Computed values

- CoSb2Te4 (R-3m, No. 166), isolated sheet, 2L: optB88-vdW magnetic moment per atom 0.1 μB per atom
- Ti2NbVO8 (Cmm2): r²SCAN magnetic moment per atom 0.2 μB per atom
- Fe3Sn (Fm-3m, No. 225): GGA-PBEsol magnetic moment per atom 1.5 μB per atom [measured: Fe3Sn (P63/mmc): saturation moment per atom = 1.7 μB (single crystal, 2 K, SQUID magnetometry)]
- AlFe2Co3 (P-3m1, No. 164): GGA-PBE magnetic moment per atom 1.6 μB per atom
- L12 Pd3Fe (Pm-3m): GGA-PBEsol magnetic moment per atom 1.1 μB per atom [measured: saturation moment per atom = 1.06 μB (Cu3Au type, 300 K)]
- (111)-oriented L12 Fe3Pt surface, 4.2 Å thin film: WC magnetic moment per atom 2.2 μB per atom
- (11-20)-oriented L11 PtCo surface, 6.8 Å thin film: GGA-PBE magnetic moment per atom 1.2 μB per atom
- (110)-oriented B2 NiMn surface, 6.1 Å thin film: revPBE magnetic moment per atom 2.2 μB per atom